DFT results

According to PET-OMAD-S (machine-learned potential), CdPb3F8 (Pm-3m) has a bulk modulus B0 of 81 GPa. According to DFT-PBEsol, CaCN2 (R-3m) has a bulk modulus B0 of 75 GPa. According to PET-OMAD-S (machine-learned potential), xenotime-type ScPO4 has a bulk modulus B0 of 158 GPa. In experiments on ZnS (F-43m), the bulk modulus is 77.1 GPa (sphalerite, 298 K, adiabatic). At the DFT (LDA) level, sphalerite (ZnS) shows a bulk modulus B0 of 88 GPa. At the PET-OMAD-S (machine-learned potential) level, NbVB (P3m1) (remark: doubtful: the cell is unstable against strain in DFT) shows a bulk modulus B0 of 175 GPa. According to DFT-PBEsol, NaTiS2 (R-3m) has a bulk modulus B0 of 68 GPa. In experiments on NaI (Fm-3m) at ambient pressure, the bulk modulus is 16.1 GPa (295 K, average of room-temperature measurements in Landolt-Börnstein). At the PET-OMAD-S (machine-learned potential) level, B1 NaI (at 1.5 GPa) shows a bulk modulus B0 of 23 GPa. At the PET-OMat-S (machine-learned potential) level, TiTaC (P3m1) (remark: doubtful: the cell is unstable against strain in DFT) shows a bulk modulus B0 of 182 GPa.